DFT results

Calculations on SrPdF6 in Fm-3m, no. 225 with DD-RSH-CAM yield a calculated E_g^dir of 9.225 eV.
With PBEsol+D3(BJ), we obtain for Cd2ZnTe3 in Imm2 a calculated E_g^dir of 0.702 eV.
Calculations on LiC2HO2 in P-1, no. 2 with HSE06 (remark: doubtful: the step to a band edge, which was taken from another method's bands, may not hold here) yield a calculated E_g^dir of 4.680 eV.
With rVV10, we obtain for MgAcSiBr in R-3m a calculated E_g^dir of 0.972 eV.
Calculations on RbCdP in P-6m2, no. 187 with v2-sregTM yield a calculated E_g^dir of 0.386 eV.
Calculations on SrMoO4 (strontium molybdate) in Cmcm, no. 63 with HSE06 yield a calculated E_g^dir of 5.404 eV.
Experimentally, unstrained AgGaS2 (I-42d) has a band gap of 2.73 eV. With HSE06, we obtain for chalcopyrite AgGaS2 in I-42d (+2.4% uniaxial strain along [110]) a calculated E_g^dir of 2.233 eV, a strain energy per atom of 2.440 meV per atom and an applied uniaxial stress (σ > 0 for tension) of 1.484 GPa.
With HSE06, we obtain for BiTlF6 in R-3, no. 148 (+1.2% biaxial strain in the (10-10) plane) a calculated E_g^dir of 4.308 eV.
Experiment gives Ga2AlN3 (alloy, P63mc) a band gap of 4.09 eV (film, photoluminescence peak). With DD-r²SCANH, we obtain for Ga2AlN3 in P3m1 (+2% uniaxial strain along [0001]) a calculated E_g^dir of 3.945 eV.
Calculations on Ta3Mn3Ir3Al2Tl in Imm2 (-0.75% biaxial strain in the (001) plane) with r²SCAN+rVV10+SOC yield a calculated E_g^dir of 0.600 eV.
With r²SCAN+D3(BJ)-ATM, we obtain for fergusonite LuNbO4 in C2/c (+2.4% uniaxial strain along [100], other dimensions held) a calculated E_g^dir of 4.182 eV.
With SCAN+rVV10, we obtain for Ga3Al2P2Sb3 in R3m, no. 160 (on the lattice of Ga3Al2As2Sb3) a calculated E_g^dir of 0.252 eV.